DFT results

| compound | space group | experiment | functional | cell volume per atom [Å³ per atom] |
|---|---|---|---|---|
| SrO₂ | I4/mmm | volume 13.76 Å³/atom (diffraction) | optB88-vdW | 14.1 |